Simulation summary

ordered In0.25Ga0.75P0.5Sb0.5 [C2, monoclinic] / PBEsol / volume 25.2 Å³ per atom
Sc2Ga3AlN6 [Cmmm, orthorhombic] / PET-OMat-S (machine-learned potential) / volume 10.3 Å³ per atom
tetragonal YNbO4 [I41/a] / r2SCAN / volume 12.4 Å³ per atom [lab value: YNbO4 (C2/c): volume 12.36 Å³/atom (diffraction)]
Ti5Ru6Al [Immm] / PET-OMat-S (machine-learned potential) / volume 14.4 Å³ per atom
ordered CdSn0.75Ge0.25As2 [I-4m2, tetragonal] / PBEsol / volume 27.3 Å³ per atom
Cs2InCrI5Cl [I4mm, tetragonal] / MACE-MPA-0 (machine-learned potential) (remark: not the ground state) / volume 42.9 Å³ per atom
SrCuGa2Al [I-4m2, tetragonal] / MACE-MPA-0 (machine-learned potential) / volume 20.3 Å³ per atom
RuCoNi [Pmm2] / MACE-MPA-0 (machine-learned potential) / volume 12.1 Å³ per atom
BaSnRhGe2 [Fmm2] / BEEF-vdW / volume 23.9 Å³ per atom
Hf2Ti2Al3 [Cmmm, orthorhombic] / MACE-MPA-0 (machine-learned potential) / volume 17.8 Å³ per atom
CoNi2InSb [P-6m2, hexagonal] / r2SCAN / volume 15.3 Å³ per atom
CoCuSnBi [P3m1, trigonal] / r²SCAN+rVV10 / volume 18.4 Å³ per atom
Na4MgSiGeSe6 [P1, triclinic] / HSE06 / volume 24.1 Å³ per atom
12H-CdI2 [P-3m1] / HSE06+D3 / volume 37.2 Å³ per atom [lab value: CdI2 (P3m1): volume 35.48 Å³/atom (diffraction)]
CaTa2NbO8 [Cm, monoclinic] / r2SCAN / volume 14.4 Å³ per atom
SrCa2Al [P4mm, tetragonal] / SevenNet-0 (machine-learned potential) / volume 37.2 Å³ per atom
Fe2Co2Ni [I4mm, tetragonal] / MEAM (force field) (remark: doubtful: the cell isn't fully relaxed) / volume 11.4 Å³ per atom
Sn2Se3 [R-3m, rhombohedral] / r²SCAN+D3(BJ) / volume 26.0 Å³ per atom
Cs2CuAuCl6 [I4/mmm, tetragonal] / PBEsol / volume 27.1 Å³ per atom
V4Al5 [I4/mmm] / vdW-DF2 / volume 14.9 Å³ per atom
FeOs3In12 [Amm2] / PET-OMat-S (machine-learned potential) / volume 22.8 Å³ per atom
Ca2CdAsBi [Cmc2_1, orthorhombic] / MACE-MPA-0+D3(BJ) (machine-learned potential) / volume 27.1 Å³ per atom
TaRu3 [P63/mmc] / MACE-MPA-0 (machine-learned potential) / volume 14.9 Å³ per atom
güggenite (MgCu2O3) / r2SCAN / volume 10.0 Å³ per atom [lab value: volume 9.94 Å³/atom (diffraction)]